Simulation summary

Within LAK, the molybdenum vanadium silicide Mo$_2$VSi$_6$ (C222) (remark: doubtful: it includes the strain energy of another functional's geometry) is found to have a formation energy of -0.4 eV/atom.
Within WC, intermetallic HfPt (P2$_1$/m) (remark: doubtful: it includes the strain energy of another functional's geometry) is found to have a formation energy of -1.1 eV/atom. Measurements on HfPt (Cmcm) find a formation enthalpy of -226 kJ/mol (experimental value quoted from Gachon et al.).
Within SCAN+rVV10, Ca$_2$InO$_3$Cl (P4/nmm) is found to have a formation energy of -2.6 eV/atom.
Sr2CaSb2 (Cmc21) was studied in PET-OMat-S (machine-learned potential), where its formation energy equals -1.0 eV/atom.
Within DFT-PBEsol, intermetallic TiIrZnAl (F-43m) is found to have a formation energy of -0.7 eV/atom.
Within DFT-HSE06, Mn6Se4TeS (Cm) (remark: doubtful: it includes the strain energy of another functional's geometry) is found to have a formation energy of -1.0 eV/atom.
Within MACE-MPA-0 (machine-learned potential), NaPN$_2$ (Fd-3m) is found to have a formation energy of -0.5 eV/atom.
the ruthenium tungsten oxide Ru$_3$WO$_8$ (Immm) was studied in DFT-r2SCAN, where its formation energy equals -1.5 eV/atom.
the sodium thallium aluminum fluoride NaTl$_2$AlF$_6$ (Fm-3m) was studied in DFT-r2SCAN, where its formation energy equals -3.0 eV/atom.
Within SCAN, the potassium sodium antimonide KNa$_2$Sb (R3m) (remark: doubtful: it includes the strain energy of another functional's geometry) is found to have a formation energy of -0.5 eV/atom.
the copper magnesium platinum antimonide CuMgPtSb (F-43m) was studied in PET-OMAD-S (machine-learned potential), where its formation energy equals -0.3 eV/atom.
Sn4S5 (I4/m) was studied in PET-OMAD-S (machine-learned potential), where its formation energy equals -0.4 eV/atom.
NiCN$_2$ (R-3m) was studied in r²SCAN+rVV10, where its formation energy equals 0.0 eV/atom.
Within optB88-vdW, TiSe$_2$Cl$_2$ (P-1) (remark: doubtful: it includes the strain energy of another functional's geometry) is found to have a formation energy of -1.2 eV/atom.
Within DFT-r2SCAN, the zirconium rhodium phosphide Zr$_2$RhP (Amm2) is found to have a formation energy of -1.1 eV/atom.
Within DFT-PBEsol, Rb2CsKAg4Te4 (C2/m) is found to have a formation energy of -0.6 eV/atom.